Calculated properties

SnSiS2Se2, sheet by PBEsol (remark: doubtful: the gap is so narrow that the bands may be crossed or inverted) => calculated band gap 0.1 eV
Ca4PBiO (space group I4mm), on the lattice of Ca4AsBiO by WC => calculated band gap 1.1 eV
MoO₆W (space group Fm3̄m, cubic) by PBE => calculated band gap 0.2 eV
AgBr₆Rb₂Sc (space group Fm3̄m, cubic), +4.5% (111) biaxial strain, out-of-plane dimension fixed by PBE => calculated band gap 2.7 eV
GeSi₁₄Sn (space group P4̄2m, tetragonal), uniaxial strain ∥ [001]: +4.5%, transverse dimensions constant by PBE => calculated band gap 0.3 eV
HfO₄Sn (space group R3̄m, rhombohedral) by HSE06 => calculated band gap 3.8 eV
GaN₇Sc₃Y₃ (space group R3m, rhombohedral) by PBEsol => calculated band gap 0.2 eV
Si by GW (G₀W₀@PBE) => calculated band gap 1.1 eV; vs experiment: band gap = 1.12 eV (adamantine, 300 K)
InAlNSb (space group P3m1), +1% uniaxial strain along [0001] by r2SCAN+SOC => calculated band gap 0.0 eV
Ba2YGaS5 (space group Cmc21), -0.5% biaxial strain in the (010) plane by PBEsol => calculated band gap 1.6 eV
GeSi (space group Pmma, orthorhombic) by PBE => calculated band gap 0.3 eV; vs experiment: Si0.5Ge0.5 (alloy, amorphous): optical gap = 1.43 eV (film, hydrogenated a-Si,Ge:H, about 50 at.% Ge, magnetron sputtered, Tauc plot)
Ge₂N₃Na (space group Cmc2₁, orthorhombic) by HSE06@PBE => calculated band gap 3.6 eV
rock-salt MgSe (space group Fm-3m) by PW91 => calculated band gap 1.7 eV; vs experiment: MgSe (zinc blende, F-43m): band gap = 4.05 eV (300 K)
Cl₅K₃Rb₂ (space group C2/m, monoclinic), +2.4% (010) biaxial strain, out-of-plane dimension fixed by optB88-vdW => calculated band gap 4.9 eV
Se (space group C2/m) by PBE => calculated band gap 0.0 eV; vs experiment: Se (hexagonal tellurium structure): band gap = 1.8 eV (298 K)
In6Se5S, sheet by HSE06@PBE => calculated band gap 2.2 eV
In3AlP4 (space group Amm2), +2% uniaxial strain along [010] by PBEsol => calculated band gap 0.8 eV; vs experiment: In3AlP4 (alloy, P63mc): band gap = 2.05 eV (nanostructure, 300 K, cathodoluminescence)
BaPb2Ti3O9 (space group Cmmm) by PBEsol => calculated band gap 1.6 eV
N₄O₆Ti₅Zr (space group Cm, monoclinic), (001)-plane biaxial strain: -0.5% by PBEsol => calculated band gap 1.6 eV
Ag₂F₆InK (space group Fm3̄m, cubic) by PBE0@PBE => calculated band gap 5.3 eV
Ga4Al2P3As3 (space group Cm), +2% uniaxial strain along [010] by PBE+D3(BJ) => calculated band gap 0.9 eV
rutile HfO₂ by PW91 => calculated band gap 3.9 eV; vs experiment: HfO2 (monoclinic, P21/c): band gap = 6.0 eV (approximate)
Mg₂O₃Zn (space group P3̄m1, trigonal), (0001)-plane biaxial strain: +2.4% by PBE+D3(BJ) => calculated band gap 3.2 eV
CoSn (space group P63/mmc) by PBE => calculated band gap 0.0 eV; vs experiment: CoSn (P6/mmm): band gap = 0 eV (metallic, no gap)